{"formula": "simple cubic tin", "xc": "PBEsol", "density of electronic states g(E) within roughly 0.2 eV on either side of the Fermi level [states/eV per atom]": 0.554, "Fermi velocity averaged over the Fermi surface [10⁵ m/s]": 13.36, "G_Hill [GPa]": 15.00, "Hill-averaged Young's modulus [GPa]": 41.27, "elastic stiffness c11 [GPa]": 125.6, "elastic stiffness c12 [GPa]": 20.52, "expt.": "Sn (I41/amd): shear modulus = 20 GPa; Sn (tetragonal (white tin), I41/amd): Young's modulus = 53 GPa"}
{"formula": "trigonal W₂Mo₂SeTe₇", "sg": "P3m1, no. 156", "case": "+2% biaxial (0001) strain at constant perpendicular cell length", "xc": "rev-vdW-DF2", "average in-plane stress (σxx + σyy)/2 (tensile > 0) [GPa]": 3.035}
{"formula": "WReSe4", "sg": "P-6m2", "xc": "r2SCAN", "density of electronic states g(E) within roughly 0.2 eV on either side of the Fermi level [states/eV per atom]": 0.558}
{"formula": "In2PSb", "sg": "P3m1", "xc": "PBE", "density of electronic states g(E) within roughly 0.2 eV on either side of the Fermi level [states/eV per atom]": 0.044}
{"formula": "monoclinic SnSiGe", "sg": "Cm, no. 8", "case": "biaxially strained by -0.8% in the (100) plane", "xc": "GFN1-xTB (tight binding)", "mean atomic volume [Å³/atom]": 25.5}
{"formula": "CoPtAl2", "sg": "P4/mmm", "xc": "BLYP", "remark": "doubtful: it includes the strain energy of another functional's geometry", "E_f [eV per atom]": -0.75}
{"formula": "monoclinic VTiSi₂ (vanadium titanium silicide)", "sg": "P2₁/m, no. 11", "xc": "PBEsol", "remark": "doubtful: it includes the strain energy of another functional's geometry", "E_f [eV per atom]": -0.64}
{"formula": "hexagonal WMoS₂Te₂", "sg": "P-6m2, no. 187", "xc": "optB88-vdW", "mean atomic volume [Å³/atom]": 22.4}
{"formula": "zinc-blende indium arsenide", "sg": "F-43m, no. 216", "case": "-1% [001] uniaxial strain", "xc": "PBE+D3(BJ)+SOC", "strain energy per atom [meV/atom]": 0.370, "uniaxial stress σ (positive in tension) [GPa]": -0.415}
{"formula": "W7Ru", "sg": "P-4m2", "xc": "PBEsol", "E_f [eV per atom]": 0.15}
{"formula": "orthorhombic sodium nickel oxide", "sg": "Cmcm, no. 63", "case": "ferromagnetic configuration", "xc": "PBE+U", "net magnetic moment μ [Bohr magnetons per atom]": 0.25}
{"formula": "Al4PSb2As", "sg": "Pmm2", "case": "at 4 GPa", "xc": "PBEsol", "longest Al–X distance (X = first-shell neighbor) [Å]": 2.584, "ΔV/V [%]": -5.368}
{"formula": "trigonal HgCd₃S₄ (mercury cadmium sulfide)", "sg": "P3m1, no. 156", "case": "lattice fixed to that of HgZn₃S₄", "xc": "PBE", "directionally averaged hole effective mass (harmonic mean) [m_e]": 0.291}
{"formula": "monoclinic C₂Ge₅Si₅", "sg": "Pm, no. 6", "xc": "GFN1-xTB (tight binding)", "remark": "doubtful: it relaxed to a cell whose proportions differ from the given one's by over 8%; without LO-TO splitting", "highest Γ-point phonon frequency [cm⁻¹]": 727}
{"formula": "bct indium", "xc": "PBEsol", "mean atomic volume [Å³/atom]": 25.2, "expt.": "volume = 26.02 Å³/atom (diffraction)"}
{"formula": "orthorhombic TaNbP₂ (tantalum niobium phosphide)", "sg": "Imm2, no. 44", "xc": "LAK", "remark": "doubtful: it includes the strain energy of another functional's geometry", "E_f [eV per atom]": -0.99}
{"formula": "anhydrite (CaSO4)", "sg": "Cmcm", "case": "-2.4% biaxial strain in the (001) plane", "xc": "AM05", "me* [m_e]": 0.53}
{"formula": "L12 Pt₃Ag", "xc": "PBE", "remark": "doubtful: it includes the strain energy of another functional's geometry", "E_f [eV per atom]": 0.05}
{"formula": "NaCl-type indium monoselenide", "xc": "WC", "density of electronic states g(E) within roughly 0.2 eV on either side of the Fermi level [states/eV per atom]": 0.479, "Fermi velocity averaged over the Fermi surface [10⁵ m/s]": 8.814}
{"formula": "NaAuSe", "sg": "P4/nmm", "xc": "PBEsol", "remark": "without LO-TO splitting", "highest Γ-point phonon frequency [cm⁻¹]": 171}
{"formula": "trigonal Ni-Zn-In compound NiZnIn₂", "sg": "P-3m1, no. 164", "xc": "PET-OMat-S (machine-learned potential)", "remark": "without LO-TO splitting", "highest Γ-point phonon frequency [cm⁻¹]": 246}
{"formula": "Y2Se2HI", "sg": "Pmm2", "xc": "PBE", "remark": "doubtful: the gap is so narrow that the bands may be inverted", "directionally averaged hole effective mass (harmonic mean) [m_e]": 1.209}
{"formula": "triclinic SnSiGe₂O₈", "sg": "P-1, no. 2", "case": "biaxially strained by -0.5% in the (001) plane", "xc": "MS2", "computed E_gap [eV]": 2.29}
{"formula": "cubic Laves phase HfV₂", "case": "biaxially strained by -1% in the (001) plane", "xc": "LDA", "density of electronic states g(E) within roughly 0.2 eV on either side of the Fermi level [states/eV per atom]": 2.028}